Calculated properties

According to HISS, tetragonal Zn2SnSiAs4 [I-42m] (at 1.5 GPa) has a calculated smallest direct gap of 1.248 eV. At the DFT-HSE06 level, tetragonal barium beryllium phosphide (BaBe2P2) [I4/mmm] shows a calculated smallest direct gap of 0.973 eV. At the GW (G₀W₀@PBEsol) level, monoclinic C2Cl4S2 [P2_1/c] shows a calculated smallest direct gap of 5.020 eV. At the DFT-HSE06 level, Cs2AgI [P4/mmm] shows a calculated smallest direct gap of 1.873 eV. According to TASK, orthorhombic barium strontium zinc arsenide (BaSrZnAs2) [Cmc2_1] has a calculated smallest direct gap of 1.506 eV. According to DFT-HSE06, rhombohedral Sr2AuO2Br [R-3m] (in the unit cell of Sr2AgO2Br) has a calculated smallest direct gap of 4.019 eV. At the RS-DDH level, orthorhombic AlBN2 [Pmc2_1] (-1.2% biaxial strain parallel to (100)) shows a calculated smallest direct gap of 6.508 eV. According to r2SCAN+D3(BJ), monoclinic NaTaOCl4 [C2] (-2.4% (100) biaxial strain, out-of-plane dimension fixed) has a calculated smallest direct gap of 3.233 eV. At the DFT-HSE06 level, trigonal B3P2N [P3m1] shows a calculated smallest direct gap of 1.993 eV. At the DFT-PBEsol level, beta-hafnium nitride chloride shows a calculated smallest direct gap of 2.459 eV. In the lab, it shows a smallest direct gap of 4.0 eV (powder, optical spectroscopy). According to DFT-HSE06, trigonal GaBNP [P3m1] (at 2 GPa) has a calculated smallest direct gap of 1.493 eV. At the DFT (LDA) level, orthorhombic aluminium sulfide (Al2S3) [Imm2] shows a calculated smallest direct gap of 1.685 eV. Measurements on Al2S3 (P61) find a band gap of 4.1 eV.